First-principles data

Mg₄CdS₅ [I4̄m2, tetragonal] by HSE06 → calculated smallest direct gap 3.767 eV
CuAlS₂ [P6₃/mmc, hexagonal] by PBEsol → calculated smallest direct gap 1.533 eV; vs observed: CuAlS2 (I-42d): band gap 3.5 eV (optical absorption and thermoreflectance)
SnH₄ [C2/c, monoclinic], under 1 GPa by optPBE-vdW → calculated smallest direct gap 5.097 eV
In₂AlAs₂Sb [Imm2, orthorhombic] by r2SCAN → calculated smallest direct gap 0.410 eV
Mg₂SiO₄ [Cmc2₁, orthorhombic] by DD-PBE0+SOC → calculated smallest direct gap 8.305 eV; vs observed: Mg2SiO4 (forsterite, Pnma): band gap 8.8 eV (298 K, approximate value)
Cs₂CaCd₂S₄ [C2/m, monoclinic], under uniaxial strain of -1.2% in the [100] direction by HSE06 → calculated smallest direct gap 2.993 eV
In₃GaSe₃S [R3m, rhombohedral], under 1 GPa by B3PW91 → calculated smallest direct gap 1.482 eV
InAl₃Sb₂P₂ [P3m1, trigonal] by r2SCAN → calculated smallest direct gap 0.582 eV
AgAuAl₂O₄ [P6̄m2, hexagonal] by TASK → calculated smallest direct gap 2.737 eV
NaScW2O8 [I-4] by HSE06 → calculated smallest direct gap 4.972 eV
CuAu-ordered GaAlN2 [P-4m2], at 8 GPa by HSE06@PBE → calculated smallest direct gap 4.520 eV
NaMgBN₂ [I4̄m2, tetragonal], -2.25% [001] uniaxial strain, lateral dimensions fixed by HSE06 → calculated smallest direct gap 4.140 eV